DFT (LDA) gives NaFeF3 [Cmcm] (+2% uniaxial strain along [010]) a volume per atom of 10.8 Å³/atom. Experimentally, unstrained NaFeF3 (Cmcm) has a volume of 11.95 Å³/atom (300 K, diffraction).

DFT-HSE06 predicts that Ca₃YTe₄ [Cmmm] has a volume per atom of 31.2 Å³/atom.

SevenNet-l3i5 (machine-learned potential) predicts that AgAlSTe [C2] (atomic ordering with I212121 symmetry) has a volume per atom of 26.4 Å³/atom.

r²SCAN+rVV10 gives TiSi₂C₃ [P3m1] a volume per atom of 10.6 Å³/atom.

DFT-r2SCAN gives GaAuTe₂ [R3̄m] a volume per atom of 24.3 Å³/atom.

DFT-HSE06 predicts that magnesium sesquicarbide [C2/m] has a volume per atom of 10.8 Å³/atom.

N12 gives cesium vanadium trichloride [P6₃/mmc] ((0001) biaxial strain, ε = +1%) (remark: doubtful: the run may have ended in a false, metastable or unconverged electronic or spin state) a volume per atom of 27.3 Å³/atom. In the lab, unstrained CsVCl3 (P63/mmc) shows a volume of 27.28 Å³/atom (diffraction).

vdW-DF-cx gives silicon phosphide [P3̄m1] a volume per atom of 20.2 Å³/atom. When SiP (Cmc21) is measured, the volume is 20.64 Å³/atom (293 K, diffraction).

DFT-r2SCAN predicts that Hg₃Zn₃SSe₅ [P3m1] ((0001) biaxial strain, ε = +2.4%) has a volume per atom of 26.3 Å³/atom.

PET-MAD-S 1.6 (machine-learned potential) gives CuAsN₂ [Fdd2] (atomic ordering with I4̄2d symmetry) a volume per atom of 11.0 Å³/atom.

r²SCAN+rVV10 predicts that Hf₂NbSe₃Te₃ [P3m1] has a volume per atom of 26.7 Å³/atom.

DFT-HSE06 predicts that RbBaHgBi [F4̄3m] has a volume per atom of 39.6 Å³/atom.

DFT-r2SCAN gives ordered Cd₀.₅Zn₀.₅Se [Pmc2₁] a volume per atom of 25.7 Å³/atom.

PBEsol+D3(BJ) gives ordered GaSe₀.₆₂₅S₀.₃₇₅ [P3m1] ((0001) biaxial strain, ε = -1%) a volume per atom of 21.9 Å³/atom.

PBEsol+U predicts that CaLaGdCu6 [P6/mmm] has a volume per atom of 18.8 Å³/atom.

DFT-HSE06 gives CsHAs2MoO9 [P21/c] a volume per atom of 17.4 Å³/atom.

DFT-r2SCAN predicts that BaHfSb₂O₈ [C2/m] has a volume per atom of 17.0 Å³/atom.

MACE-MPA-0 (machine-learned potential) gives LaPd₆Pb [P4/mmm] a volume per atom of 18.3 Å³/atom.

MACE-MPA-0+D3(BJ) (machine-learned potential) gives 51R-silicon carbide (uniaxial [0001] strain of +3.6%) a volume per atom of 10.7 Å³/atom. When unstrained SiC (51-layer polytype, R3m) is measured, the volume is 10.34 Å³/atom (diffraction).

DFT-PBEsol gives Ba₃ScMn₂O₉ [P3̄m1] (remark: not the ground state; doubtful) a volume per atom of 12.3 Å³/atom.

r²SCAN+D3(BJ) predicts that C₆H₆In₂F₂O₄ [P1̄] (1 GPa) has a volume per atom of 10.2 Å³/atom.

PET-OMat-S (machine-learned potential) gives Sr₂Mn₄GaSi₃ [Amm2] a volume per atom of 18.3 Å³/atom.

r²SCAN+D3(BJ) gives NbSe2 [P63/mmc] (-3% biaxial strain in the (0001) plane) a volume per atom of 20.7 Å³/atom. As measured, unstrained NbSe2 (P-6m2) has a volume of 22.24 Å³/atom (diffraction).

rev-vdW-DF2 predicts that ordered Cd₀.₃₇₅Hg₀.₆₂₅O [P1] (2 GPa) has a volume per atom of 14.6 Å³/atom.